[LDA] Ge₂SeTe, 2D form: calculated E_g = 0.3 eV
[GGA-PBEsol] MnCoPt₃Ni₃ (P4̄m2): V/N = 13 Å3/atom
[r2SCAN+rVV10] Ti₂Nb₃Mo₃ (Pmm2), (010)-plane biaxial strain: -1.2%: DOS within ~0.2 eV of E_F = 1.120 states/eV per atom
[GGA-PBE] Ga₄PAs₂Sb (Pm), (001)-plane biaxial strain: -3.6%: length of lattice vector a = 5.590 Å, b = 3.954 Å, cell length c = 8.404 Å, calculated density = 5.199 g/cc, average nearest-neighbor distance = 2.431 Å, shortest bond length from As to its first coordination sphere = 2.439 Å
[GFN1-xTB (tight binding)] HfTi₃N₄ (Cmmm), (001)-plane biaxial strain: +1%: elastic strain energy = 2.674 meV atom⁻¹, mean in-plane normal stress in the tension-positive convention = 3.922 GPa
[SCAN] wurtzite AlP (P63mc): VRH shear modulus G = 50.63 GPa, Young's modulus E in the Hill approximation = 128.2 GPa, c11 = 166.4 GPa, c12 = 61.57 GPa, c13 = 44.17 GPa
[GGA-PBE] beta-quartz SiO₂: V/N = 14 Å3/atom; vs experimental value: volume = 13.23 Å³/atom (diffraction)
[AM05] Mn₃PO₇ (R3m): calculated E_g = 0.0 eV
[PET-MAD-S 1.6 (machine-learned potential)] InGaAl2As3Sb (P21), at 4.5 GPa: V/N = 24 Å3/atom
[PET-OMat-S (machine-learned potential)] Nb₂CoCuSn₂ (P3m1), +1.5% [11̄00] uniaxial strain: V/N = 17 Å3/atom
[GGA-PBE] Sr₃Au₂ (R3̄), [0001], [112̄0] shear strain component = +1.12%: DOS within ~0.4 eV of E_F = 0.660 states/eV per atom, elastic strain energy = 0.139 meV atom⁻¹, tangential stress = 0.120 GPa
[GGA-PBE] Cs2RhCl3I3 (R3m): DOS within ~0.2 eV of E_F = 1.002 states/eV per atom, spin polarization P close to the Fermi level = -63.34 %, largest single-site spin moment (m_max) = 0.375 μB
[SevenNet-0 (machine-learned potential)] YNbInC (P6₃mc): heat of formation = -0.5 eV per atom
[PET-MAD-S 1.6 (machine-learned potential)] Ti₄C₃N (Pm3̄m), uniaxially strained by +3% along [001], zero transverse strain: minimum optical phonon frequency ω_min at the Γ point (imaginary modes negative) = 219.0 cm⁻¹
[HSEsol] CrF₂ (P2₁/c): largest single-site spin moment (m_max) = 3.777 μB; vs experimental value: ordered moment = 4 μB (distorted rutile, for Cr)
[GW (G0W0@LDA)] 1T-HfS₂: calculated E_g = 1.9 eV; vs experimental value: band gap = 1.7 eV
[GGA-PBEsol] KLiBi₂O₆ (R3): calculated density = 6.792 g/cc, average nearest-neighbor distance = 2.146 Å, length of lattice vector a = 5.735 Å, cell length c = 14.42 Å, average distance from the Bi site to its first coordination shell = 2.121 Å
[r²SCAN] rocksalt VC (Fm3̄m), (001) in-plane biaxial strain of +1.6%, no out-of-plane cell relaxation: DOS within ~0.2 eV of E_F = 0.568 states/eV per atom, mean Fermi speed = 4.688 10⁵ m/s, elastic strain energy = 11.11 meV atom⁻¹, mean in-plane normal stress in the tension-positive convention = 11.86 GPa
[LDA] BaSrZn2O2S2 (Amm2), -2.25% biaxial strain in the (001) plane, other dimensions held: calculated direct gap E_g,dir = 2.568 eV
[PBE+D3] CuGaO2 (R3m), at 1.5 GPa: V/N = 12 Å3/atom; vs experimental value: CuGaO2 (R-3m) at ambient pressure: volume = 11.32 Å³/atom (diffraction)
[r²SCAN] BaSb₂O₆ (P3̄1m), (0001)-plane biaxial strain: -1.2%: elastic strain energy = 3.847 meV atom⁻¹, mean in-plane normal stress in the tension-positive convention = -3.279 GPa
[GW (G0W0@PBE)] InNbO₄ (P4̄m2), pressure: 2 GPa: calculated E_g = 3.0 eV
[GGA-PBE] Ge2Sb2Te5 (Cm), -2% biaxial strain in the (001) plane (remark: doubtful): elastic strain energy = 7.217 meV atom⁻¹
[MACE-MPA-0 (machine-learned potential)] TiZr₂S₆ (Immm) (remark: doubtful: it relaxed to a cell whose proportions differ from the given one's by over 8%): minimum optical phonon frequency ω_min at the Γ point (imaginary modes negative) = 65.30 cm⁻¹